Simulation summary

AuSe [Fmmm] by vdW-DF-cx => atomic volume 23 Å3/atom [measured: AuSe (C2/m): volume = 23.02 Å³/atom (diffraction)]
Mg3ZnGaTaO8 [R3m] by r2SCAN meta-GGA => atomic volume 11 Å3/atom
PbICl [P-3m1] by r²SCAN+rVV10 => atomic volume 36 Å3/atom
KRh2P2 [I4/mmm] by vdW-DF3-opt2 => atomic volume 20 Å3/atom [measured: volume = 19.59 Å³/atom (diffraction)]
CsNa4LaO4 [P-3m1] by r2SCAN meta-GGA => atomic volume 18 Å3/atom
ReSiN3 [P-3m1] by r²SCAN+rVV10 => atomic volume 10 Å3/atom
NaAgSc2O4 [R-3m] by r2SCAN meta-GGA => atomic volume 12 Å3/atom
InOF [Pbcm] by r²SCAN+rVV10 => atomic volume 12 Å3/atom [measured: InOF (Fddd): volume = 12.48 Å³/atom (diffraction)]
Ba2YO3F [P4/nmm] by r2SCAN meta-GGA => atomic volume 19 Å3/atom
Cs8S11 [Pm] by r²SCAN+rVV10 => atomic volume 35 Å3/atom
Ag2GeTe3 [Imm2] by r²SCAN+rVV10 => atomic volume 31 Å3/atom
TlBePS4 [I-4] by r²SCAN+rVV10 => atomic volume 22 Å3/atom
Pd6InPo [P4/mmm] by r2SCAN meta-GGA => atomic volume 17 Å3/atom
NdLuNi2C4 [Amm2] by r2SCAN meta-GGA => atomic volume 12 Å3/atom
NbIO6 [P21] by r²SCAN+D4 => atomic volume 12 Å3/atom
InOCl [Pmmn] by r2SCAN meta-GGA => atomic volume 20 Å3/atom
RbPd2Ge2 [I4/mmm] by r2SCAN meta-GGA => atomic volume 24 Å3/atom
RhPtGe [Pnma] by r2SCAN meta-GGA => atomic volume 16 Å3/atom
L12 LaPd3 [Pm-3m] by r2SCAN meta-GGA => atomic volume 19 Å3/atom [measured: volume = 18.89 Å³/atom (diffraction)]
SrPd3 [Pm-3m] by r2SCAN meta-GGA => atomic volume 19 Å3/atom
YPb2 [Cmcm] by DFT (PBE) => atomic volume 29 Å3/atom [measured: volume = 27.77 Å³/atom (diffraction)]
Y3Ni2PdIn3 [P-62m] by r2SCAN meta-GGA => atomic volume 21 Å3/atom
Sn2Bi4TeSe [R3m] by rev-vdW-DF2 => atomic volume 33 Å3/atom
LiRh [P-6m2] by DFT (PBE) => atomic volume 13 Å3/atom